crystal	symmetry	case	experimental value	functional	remark	result
SrSnO₃(101) surface	Imma	against: InP	SrSnO3 (Pnma): ionisation energy = 8.024 eV (film, 11 nm, in situ UPS)	HSE06, with the vacuum from r2SCAN+rVV10	-	ionisation energy by HSE06 5.92 eV; electron affinity by HSE06 2.35 eV
GaP doped with zinc (10^17.5 cm⁻³) and sulfur (10^17.3 cm⁻³) at a growth temperature of 1000 °C and an anion share of 0	-	-	-	VASP (PBEsol)	-	log10 of the holes per cm³ 17.01; acceptor level 0.0404 eV; log10 of the compensating charge per cm³ 17.3; supersaturation -0.766 eV
quartz-type BAsO₄	P3₁21	-	-	r2SCAN	-	net magnetic moment 0.00 μB per atom
K₆CuAsO₂(100) surface	C2/m	-	-	HSE06, with the vacuum from r2SCAN+rVV10	-	ionisation energy by HSE06 1.86 eV; electron affinity by HSE06 0.40 eV
CoAu₂O₂	P3̄m1	-	-	r2SCAN	-	volume 12.3 Å³ per atom
Lu₄ON₃(100) surface	Pm3̄m	-	-	PBE	-	surface energy 1.14 J/m²
Σ5(210) symmetric tilt grain boundary of Cu with segregated B and Zr	-	-	-	our DFT code (PBE)	-	work of separation 3.06 J/m²; segregation energy -1.59 eV per solute; boundary expansion 1.02 Å
ZrReSi	P-62m	(11-21) surface	-	PET-MAD	-	transition-state energy for splitting N2 by a learned potential, which relaxed the structures -0.87 eV; adsorption energy of whole N2 by a learned potential, which relaxed the structures -1.71 eV; energy of N2's fragments side by side by a learned potential, which relaxed the structures -3.37 eV
BAs grown at 900 °C (anion share 0.1) with Be at a doping level of 10^18.75 cm⁻³	-	-	-	HSE (25% exact exchange, 33% in cubic BN) defect energies in mass action	an upper limit	log10 of the compensating charge per cm³ 12
InP on In2PAs at +0% strain, cation first	-	-	-	our DFT code (r2SCAN)	positive if it keeps its carrier in the second material	valence band offset 0.0961 eV; conduction band offset 0.290 eV
tetragonal SrTiO₃	-	-	volume = 11.84 Å³/atom (diffraction)	r2SCAN+rVV10	-	volume 11.8 Å³ per atom
Au on 3-plane Si on GaAs(110)	-	-	-	our DFT code (r2SCAN)	-	electron barrier 1.10 eV